Simulation summary

GGA-PBEsol gives AgSnSb [F4̄3m, #216] (+2.25% uniaxial deformation along [001], cell otherwise fixed) (remark: without LO-TO splitting) a highest optical phonon frequency at Γ of 108 cm-1.
GGA-PBEsol gives Cu2CdPbS2Se2 [C2] (on the lattice of Cu2CdGeS2Se2) a min. optical phonon freq. at Γ (imag. as negative) of 24.79 cm-1.
GGA-PBEsol gives CuZrSn [P6₃mc, #186] an in-plane ρλ product of 54.87 10⁻¹⁶ Ω m², a ρ0λ along c of 11.32 10⁻¹⁶ Ω m², a VRH Poisson's ratio of 0.257, a polycrystalline longitudinal sound velocity of 5.047 km/s, a polycrystalline shear wave velocity of 2.887 km/s and a Debye temperature ΘD from the average sound velocity of 362.7 K.
MACE-MPA-0 (machine-learned potential) gives SnTa2O6 [C2/c] a highest phonon frequency at q = 0 for the cell used in the calculation of 869.6 cm-1.
LDA predicts that ZrRhPtIn [I4̄m2, #119] has a ΔEf of -0.81 eV per atom.
GGA-PBEsol predicts that Pb₃CdSe₂Te₂ [R3m, #160] has an incompressibility of 52 GPa.
PET-OMat-S (machine-learned potential) gives TiCoCuAl [Pmm2, #25] an atomic volume of 13.3 A^3/atom.
vdW-DF3-opt1 gives Rb2InBiCl6 [R3] (remark: doubtful: it relaxed to a cell whose proportions differ from the given one's by over 8%) a theoretical bandgap of 2.00 eV.
GGA-PBEsol predicts that Li₇O₂I₃ [I4/mmm, #139] has an incompressibility of 27 GPa.
In experiments on unstrained AgAlO2 (P63/mmc), the volume is 11.09 Å³/atom (diffraction). GGA-PBEsol predicts that delafossite silver aluminate [R3̄m, #166] (-0.8% biaxial strain parallel to (0001)) has an atomic volume of 10.8 A^3/atom.
r²SCAN gives KBa₂SbO₅ [Immm, #71] a conduction-band effective mass of 0.46 m0.
N12-SX gives MnSnF₆ [P1̄, #2] (in the unit cell of CuSnF₆) a magnetic moment per atom of 0.62 μB per atom.
r²SCAN predicts that CaAuLi [Imm2, #44] (remark: without LO-TO splitting) has a highest optical phonon frequency at Γ of 367 cm-1.
PET-OMat-S+D3(BJ) (machine-learned potential) gives NaLiSe [P4/nmm, #129] a single-crystal elastic constant C44 of 22.44 GPa, a VRH Poisson's ratio of 0.214, a polycrystalline longitudinal sound velocity of 4.568 km/s, a polycrystalline shear wave velocity of 2.755 km/s and a Debye temperature ΘD from the average sound velocity of 340.5 K.
HSE predicts that SrPdAl3 [I4mm] (+1.12% shear strain between [001] and [110]) has an electronic density of states near the Fermi level (within about 0.2 eV) of 0.351 states/eV per atom, an energy relative to the unstrained structure of 0.203 meV per atom and a τ of 0.352 GPa.
r²SCAN predicts that MgIn3 [Fmmm] has a theoretical bandgap of 0.00 eV.
GGA-PBEsol gives In2AlGaSe4 [P1] an atomic volume of 25.8 A^3/atom.
vdW-DF3-opt1 predicts that Ge₃S₂Se₂Te₂ [P3m1, #156] (in the unit cell of Hf₃S₂Se₂Te₂) has a theoretical bandgap of 0.00 eV.
PBEsol+D3(BJ)-ATM predicts that In2Al2SbAs3 [P-4m2] has an incompressibility of 64 GPa.
PET-OMat-S (machine-learned potential) predicts that Ti₅Ni₃ [P4/mmm, #123] has a min. optical phonon freq. at Γ (imag. as negative) of 82.15 cm-1.
MACE-MPA-0 (machine-learned potential) gives Co2B [I4/mcm] (-0.8% biaxial strain in the (001) plane) an energy relative to the unstrained structure of 1.594 meV per atom and a direction-averaged in-plane stress σip (positive for tension) of -3.778 GPa.
GGA-PBEsol gives Nb₂RhSi₂ [P4/mbm, #127] a min. optical phonon freq. at Γ (imag. as negative) of 128.1 cm-1, a basal-plane ρe-ph at 300 K of 68.78 micro-ohm cm, a ρc (phonon-limited, 300 K) of 70.22 micro-ohm cm, a total EPC strength λ of 0.449 and a mean free path of electrons at 300 K of 2.914 nm.
In experiments on unstrained NbAs (non-centrosymmetric body-centred tetragonal (NbAs type), I41md), the highest zone-centre phonon is 268.2 cm⁻¹ (single crystal, 300 K, polarized micro-Raman). GGA-PBEsol gives niobium arsenide [I4₁md, #109] (-1% biaxial strain parallel to (110)) (remark: without LO-TO splitting) a highest optical phonon frequency at Γ of 288 cm-1.
rev-vdW-DF2 gives WVSiGe₃ [Cm, #8] (remark: doubtful: it includes the strain energy of another functional's geometry) a ΔEf of -0.11 eV per atom.
LDA gives Cs₂NaRhF₆ [Fm3̄m, #225] an atomic volume of 15.3 A^3/atom.
AM05 predicts that PbGe₂Si₅ [I4̄2m, #121] has a ΔEf of 0.16 eV per atom.
r²SCAN gives Ca₄N₂ClI [R3̄m, #166] (-1.2% biaxial strain parallel to (112̄0)) an atomic volume of 20.5 A^3/atom.
HSE predicts that MnFe3 [Pm-3n] has an electronic density of states near the Fermi level (within about 0.4 eV) of 0.658 states/eV per atom, a spin polarization ratio near the Fermi energy of -65.25 %, a highest phonon frequency at q = 0 for the cell used in the calculation of 257.7 cm-1 and a largest atomic spin magnetic moment of 3.822 μB.
GGA-PBEsol gives Ca₂OsO₆ [P3̄, #147] an incompressibility of 83 GPa.
HSE12 predicts that MgScTi [P3m1, #156] has an electronic density of states near the Fermi level (within about 0.2 eV) of 0.558 states/eV per atom, an average band velocity magnitude at EF of 2.790 10⁵ m/s, a modulus of rigidity (Hill average) of 44.16 GPa, an aggregate Young's modulus Y (VRH) of 107.9 GPa, a single-crystal elastic constant C11 of 139.9 GPa and a single-crystal elastic constant C12 of 43.03 GPa.
r2SCAN+rVV10 predicts that Sc₂Co₅NiB₄ [Cmmm, #65] has an atomic volume of 10.0 A^3/atom.
LDA predicts that Zr₄Al [I4/m, #87] has an atomic volume of 20.3 A^3/atom.